According to r2SCAN+U, hexagonal Cs2MgMnF6 (P-6m2) has a calculated E_g (direct) of 5.14 eV.
According to r2SCAN+rVV10, hexagonal KAgSe (P63/mmc) has a net magnetization of 0.00 μ_B/atom.
At the HSE06 level, defect stannite ZnIn2Se4 shows a calculated energy band gap of 1.79 eV. Experimentally, ZnIn2Se4 (I-42m) has a band gap of 1.82 eV (film, 293 K, optical absorption).
According to r2SCAN, rhombohedral Si3B3N7 (R3) has a ρ_calc of 3.37 g/cm3, an energy above the convex hull of competing phases of 354 meV/atom and an E_coh per atom of 6.06 eV per atom.
At the HSE06 level, TlLa2Cl7 (P1) shows a ΔE_f of -2.32 eV per atom.
According to r2SCAN+U+rVV10, tetragonal Rb2AgFeCl6 (I4/mmm) has a ΔE_f of -1.51 eV per atom.
According to r2SCAN, ScPdIn (P-62m) has a V/N of 19.3 Å3/atom.
According to PBE, ZrS2 (Pnnm) has a V/N of 22.9 Å3/atom.
According to r2SCAN, orthorhombic RbCr2H6F (Cmc21) has a ρ_calc of 2.52 g/cm3 and an E_coh per atom of 2.76 eV per atom.
According to r2SCAN+rVV10, trigonal YBiOSe2 (P-3m1) has a ΔE_f of -1.91 eV per atom.
At the r2SCAN level, orthorhombic EuCoAl3Si (Cmcm) shows a site magnetic moment (max.) of 6.64 μ_B, a J_s of 0.00 T, a modulus of the electron spin polarization P(E_F) of 0.0 % and a min(E_non-FM) − E_FM of -40.6 meV per magnetic atom.
According to r2SCAN, hexagonal Rh2GaPb (P63/mmc) has a shear modulus μ of 51 GPa and an elastic modulus of 136 GPa.
According to r2SCANh, monoclinic Rb2InH2(BH4) (P21/m) has a net magnetization of 0.00 μ_B/atom.
At the r2SCAN+rVV10 level, monoclinic KLaMnWO6 (P21/m) shows a V/N of 12.8 Å3/atom.
At the r2SCAN level, cubic NiAlSi (F-43m) shows a ρ_calc of 4.59 g/cm3, an energy above the convex hull of competing phases of -10 meV/atom, an E_coh per atom of 4.83 eV per atom and a total density of states (TDOS) at E_F of 0.33 per eV per atom.
According to HSE06, Cu2AuVS4 (P-42m) has a calculated energy band gap of 1.61 eV.
According to r2SCAN, triclinic Li2NbH7 (P1) has a calculated E_g (direct) of 3.87 eV.
According to PBE, cubic TmIn (Pm-3m) has a ΔE_f of -0.43 eV per atom.
At the r2SCAN+rVV10 level, tetragonal Cd3As2 (P42/nmc) shows a ρ_calc of 6.37 g/cm3, an energy above the convex hull of competing phases of 17 meV/atom, an E_coh per atom of 2.16 eV per atom and a total density of states (TDOS) at E_F of 0.00 per eV per atom. As measured, Cd3As2 (tetragonal, I41/acd) has a density of 6.25 g/cm³.
According to PBE, trigonal Li6TmIr2 (P-3m1) has a ρ_calc of 6.55 g/cm3, an energy above the convex hull of competing phases of 95 meV/atom and a total density of states (TDOS) at E_F of 0.23 per eV per atom.
At the r2SCAN level, rhombohedral Ir2Sn3Bi3 (R-3) shows a net magnetization of 0.00 μ_B/atom.
At the r2SCAN level, orthorhombic Ba4Fe4O11 (Cmmm) shows a net magnetization of 0.00 μ_B/atom.
According to HSE06+D3, tetragonal Cu2WSe4 (I-42m) has a net magnetization of 0.00 μ_B/atom.
At the r2SCAN+U level, TlCrF3 (C2221) shows a ΔE_f of -2.38 eV per atom.